{"compound": "CuInGeSe4", "space_group": "I-4", "method": "the RPA on formation and cohesion (on r2SCAN's orbitals)", "RPA atomization energy per atom [eV per atom]": 3.19, "formation energy in the random phase approximation [eV per atom]": -0.463}
{"compound": "Ti4MnBi2", "space_group": "I4/mcm, #140", "method": "the RPA on formation and cohesion (on r2SCAN's orbitals)", "RPA atomization energy per atom [eV per atom]": 3.95}
{"compound": "Ba3Si6O9N4", "space_group": "P3, #143", "method": "the RPA on formation and cohesion (on r2SCAN's orbitals)", "RPA atomization energy per atom [eV per atom]": 5.97, "formation energy in the random phase approximation [eV per atom]": -2.64}
{"compound": "BeAl2S4", "space_group": "I-42m, #121", "method": "the RPA on formation and cohesion (on r2SCAN's orbitals)", "RPA atomization energy per atom [eV per atom]": 4.29, "formation energy in the random phase approximation [eV per atom]": -1.35}
{"compound": "TiO", "space_group": "P-62m", "experiment": "TiO (phase not stated): cohesive energy 1238.8 kJ/mol, or 6.4197 eV per atom (standard enthalpy of atomisation at 298 K)", "method": "the RPA on formation and cohesion (on r2SCAN's orbitals)", "RPA atomization energy per atom [eV per atom]": 6.24}
{"compound": "zinc-blende cadmium(II) sulfide", "space_group": "F-43m, #216", "experiment": "formation enthalpy -148 kJ/mol (give or take 0.022, at 298 K, by oxide melt solution calorimetry); CdS (P63mc): cohesive energy 2.85 eV per atom (Born-Haber cycle)", "method": "the RPA on formation and cohesion (on r2SCAN's orbitals)", "RPA atomization energy per atom [eV per atom]": 2.65, "formation energy in the random phase approximation [eV per atom]": -0.779}
{"compound": "Fe4Al3Si", "space_group": "P4/mmm, #123", "method": "the RPA on formation and cohesion (on r2SCAN's orbitals)", "RPA atomization energy per atom [eV per atom]": 4.13, "formation energy in the random phase approximation [eV per atom]": -0.258}
{"compound": "manganese(II) aluminate spinel", "method": "the RPA on formation and cohesion (on r2SCAN's orbitals)", "RPA atomization energy per atom [eV per atom]": 5.70}